Simulation summary

Hf$_4$O$_{37}$SZr$_{16}$ (space group No. 1) | DFT (r2SCAN) | volume per atom: 12.4 A^3/atom
LiMgGeO2(BO3) (space group Pbam) | r2SCAN+rVV10 | volume per atom: 8.8 A^3/atom
CdGeSe$_2$ (space group No. 62) | DFT (r2SCAN) | volume per atom: 26.9 A^3/atom
GeAsS3F (space group C2/m) | HSE06+D3 | volume per atom: 22.1 A^3/atom
BaCo$_2$P$_2$ (space group No. 139), treated as non-magnetic | DFT (r2SCAN) | volume per atom: 17.6 A^3/atom
Ca$_2$MgP$_3$Pt$_7$ (space group No. 119) | DFT (r2SCAN) | volume per atom: 16.8 A^3/atom
Cs$_2$Cu$_6$P$_5$ (space group No. 139) | DFT (r2SCAN) | volume per atom: 20.1 A^3/atom
Al$_2$BaN$_2$O (space group No. 29) | r2SCAN+rVV10 | volume per atom: 14.2 A^3/atom
Au$_{11}$Ba$_3$Pt$_4$ (space group No. 189) | DFT (r2SCAN) | volume per atom: 21.4 A^3/atom
Mg2VRh4Al (space group Fd-3m) | DFT (r2SCAN) | volume per atom: 13.8 A^3/atom
sodium tantalate (space group No. 148) | DFT (r2SCAN) | volume per atom: 12.8 A^3/atom [measured: NaTaO3 (Pnma): volume = 11.74 Å³/atom (diffraction)]
BaCs$_2$F$_4$ (space group No. 139) | DFT (r2SCAN) | volume per atom: 27.2 A^3/atom
D019 Fe$_3$Ge (space group No. 194) | DFT (r2SCAN) | volume per atom: 12.3 A^3/atom [measured: volume = 12.21 Å³/atom (diffraction)]
Sr3PtTi2O9 (space group C2/m) | DFT (r2SCAN) | volume per atom: 12.0 A^3/atom
Ga$_2$MgN$_4$Sn (space group No. 82) | DFT (r2SCAN) | volume per atom: 12.6 A^3/atom
CaCl$_6$Rb$_4$ (space group No. 167) | r2SCAN+rVV10 | volume per atom: 31.8 A^3/atom